Computed values

ZrTe2 (P-3m1) (under +1% of biaxial strain in the (0001) plane) was studied in PBE+D3(BJ), where its DOS within ~0.4 eV of E_F equals 0.333 states/eV per atom. Within DFT-PBE, the (101̄1) facet of rhombohedral GST-124 (R3̄m) (11.0 Å film) (remark: doubtful) is found to have a DOS within ~0.2 eV of E_F of 0.247 states/eV per atom. Sn2PtS2Se4 (Cm) was studied in DFT (LDA) (remark: doubtful: it includes the strain energy of another functional's geometry), where its ΔH_f equals -0.4 eV per atom. ScInN2 (Cm) was studied in optB86b-vdW, where its directional harmonic mean hole mass ⟨1/m_h*⟩⁻¹ equals 0.721 m₀. trigonal titanium(IV) oxide (P3₁21) was studied in DFT (LDA), where its cell volume per atom equals 19 Å³ per atom. When TiO2 (P42/mnm) is measured, the volume is 10.41 Å³/atom (diffraction). Within PET-MAD-S 1.6 (machine-learned potential), tetragonal Ga₂Zn₂Na (I4/mmm) is found to have a cell volume per atom of 18 Å³ per atom. Within HSE06@PBE, rhombohedral Sb₂SSeTe (R3m) is found to have a computed E_gap of 0.7 eV. cubic ZnTlY₃As₄ (P4̄3m) was studied in rev-vdW-DF2 (remark: doubtful: it includes the strain energy of another functional's geometry), where its ΔH_f equals -0.7 eV per atom.